Simulation summary

## cubic titanium carbide, uniaxial strain ∥ [001]: +2%, transverse dimensions constant
MACE-MPA-0 (machine-learned potential) results
lowest zone-centre optic mode frequency (negative when imaginary): 410.6 cm⁻¹

## zinc-blende SiGe in F-43m
PET-OMat-S (machine-learned potential) results
remark: without LO-TO splitting
highest phonon wavenumber at q = 0 (without LO–TO splitting): 399 cm⁻¹
measured: Si0.5Ge0.5 (diamond-type random alloy, Fd-3m): highest zone-centre phonon = 490 cm⁻¹ (film, 300 K, Raman scattering)

## orthorhombic La$_{2}$NiO$_{4}$ in Fmmm, no. 69
DFT-r2SCAN results
volume: 13 Å^3/atom
measured: La2NiO4 (Cmce): volume = 13.39 Å³/atom (diffraction)

## NbWMo2S8 in Pmm2, +0.8% uniaxial strain along [100]
GFN1-xTB (tight binding) results
DOS within ~0.4 eV of E$_{F}$: 0.376 states/eV per atom
energy relative to the unstrained structure: 0.575 meV per atom
uniaxial stress (tension positive): 1.111 GPa

## tetragonal TiSi$_{2}$C$_{3}$ in I$\bar{4}$m2, no. 119
DFT-r2SCAN results
volume: 11 Å^3/atom

## YLuAl2O6 in R3
MACE-MPA-0 (machine-learned potential) results
volume: 11 Å^3/atom

## orthorhombic ordered Ca$_{0.5}$Sr$_{0.5}$ZrO$_{3}$ in Amm2, no. 38
DFT-PBEsol results
E$_{form}$: -3.3 eV atom⁻¹

## hexagonal AgMnO$_{2}$ in P6$_{3}$/mmc, no. 194
HSE03 results
calculated E$_{g}$: 0.0 eV
measured: AgMnO2 (C2/m): band gap = 1.43 eV (powder, indirect optical transition)

## monoclinic ordered Ge$_{0.5}$Si$_{0.5}$O$_{2}$ in P2, no. 3, -1% uniaxial deformation along [001]
mBJ results
remark: doubtful
hole eff. mass (directional harmonic avg.): 5.686 m0

## alpha-LiH2N in I-4, -4.5% biaxial strain in the (110) plane
HSE06@PBE results
calculated E$_{g}$: 5.0 eV

## monoclinic HfWO$_{5}$ in Pm, no. 6, biaxial ε$_{∥}$ = -1%, (010) plane
PET-OMat-S (machine-learned potential) results
volume: 14 Å^3/atom

## cubic ordered PbSe$_{0.25}$S$_{0.75}$ in Pm$\bar{3}$m, no. 221
DFT-PBE results
volume: 28 Å^3/atom

## trigonal In$_{3}$Ga$_{2}$AlSb$_{6}$ in P3m1, no. 156
PET-OMat-S (machine-learned potential) results
single-crystal elastic constant C44: 17.95 GPa

## rhombohedral ordered TiTa$_{0.5}$Nb$_{0.5}$Co$_{4}$ in R3m, no. 160, at 2.5 GPa
DFT-PBE results
DOS within ~0.4 eV of E$_{F}$: 1.451 states/eV per atom

## rhombohedral CrFeIr$_{4}$Ge$_{2}$ in R$\bar{3}$m, no. 166
PET-OMat-S (machine-learned potential) results
volume: 14 Å^3/atom

## orthorhombic Ir$_{2}$Co$_{3}$ in Immm, no. 71
DFT-PBE results
maximum first-shell bond length around cobalt: 2.747 angstrom

## Ru2PS2Br in P21, +1.5% biaxial strain in the (001) plane
DFT (LDA) results
energy relative to the unstrained structure: 8.286 meV per atom
average in-plane stress (σ$_{xx}$ + σ$_{yy}$)/2 (tensile > 0): 5.519 GPa

## Ba3Si4 in P42/mnm, +1.5% biaxial strain in the (110) plane
DFT-PBEsol results
lattice constant a: 8.415 angstrom
cell length c: 11.98 angstrom
ρ: 4.107 g/cm³
mean nearest-neighbour distance: 2.822 angstrom
minimum first-shell distance around Si: 2.420 angstrom
maximum first-shell bond length around silicon: 2.444 angstrom
measured: unstrained Ba3Si4 (P42/mnm): a = 8.523, c = 11.832 Å

## ScSnSbTe4, sheet
DFT-HSE06 results
remark: doubtful
electron affinity: 3.7 eV

## CdMgS2 in P3m1
PBE+D3(BJ) results
remark: doubtful: the cell isn't fully relaxed
volume: 24 Å^3/atom

## hexagonal Pd$_{6}$Ge$_{2}$Si in P$\bar{6}$2m, no. 189, biaxial ε$_{∥}$ = +3.6%, (0001) plane
DFT-PBEsol results
calculated E$_{g}$: 0.0 eV

## Zr5Nb2N7 in C2/m
DFT-PBE results
DOS within ~0.4 eV of E$_{F}$: 0.329 states/eV per atom

## monoclinic CoNiGeSi in P2$_{1}$, no. 4
DFT-PBEsol results
DOS within ~0.2 eV of E$_{F}$: 0.442 states/eV per atom

## ZrO2 in P42/nmc
DFT (LDA) results
E$_{form}$: -4.0 eV atom⁻¹
measured: ZrO2 (baddeleyite, P21/c): formation enthalpy = -258.2 kcal/mol

## hexagonal Li$_{2}$ZnTaO$_{4}$ in P$\bar{6}$m2, no. 187
PET-OMat-S (machine-learned potential) results
single-crystal elastic constant C44: 65.12 GPa

## VCo2Si in Fm-3m
DFT-PBE results
magnetic moment per atom: 0.7 Bohr magnetons per atom

## trigonal ordered Mg$_{0.25}$Zn$_{0.75}$O in P3m1, no. 156, biaxial ε$_{∥}$ = -3.6%, (11$\bar{2}$0) plane
HSE06@PBE results
calculated E$_{g}$: 2.9 eV
measured: Mg0.25Zn0.75O (alloy, P63mc): band gap = 3.83 eV (film, optical absorption)

## rhombohedral AuFeSe$_{2}$ in R3m, no. 160
DFT-PBE results
magnetic moment per atom: 0.9 Bohr magnetons per atom

## AlNbO4 in P-4m2, at 5 GPa
optB86b-vdW results
remark: doubtful
conduction-band effective mass: 0.72 m0

## trigonal ordered W$_{0.5}$Mo$_{0.5}$S$_{1.5}$Se$_{0.5}$ in P3m1, no. 156, biaxial ε$_{∥}$ = -1%, (0001) plane
rev-vdW-DF2 results
hole eff. mass (directional harmonic avg.): 0.772 m0

## rhombohedral Sr$_{2}$BN$_{2}$Cl in R$\bar{3}$m, no. 166
PET-OMAD-S (machine-learned potential) results
single-crystal elastic constant C44: 7.91 GPa
Poisson's ratio from the Hill-averaged bulk and shear moduli: 0.360
longitudinal sound speed in the polycrystalline material: 4.503 km/s
transverse wave speed c$_{T}$ in a polycrystalline solid: 2.103 km/s
Debye temperature (elastic): 259.0 K

## InAgTe2 in P-421m, on the lattice of YAgTe2
DFT (LDA) results
remark: doubtful
DOS within ~0.2 eV of E$_{F}$: 0.332 states/eV per atom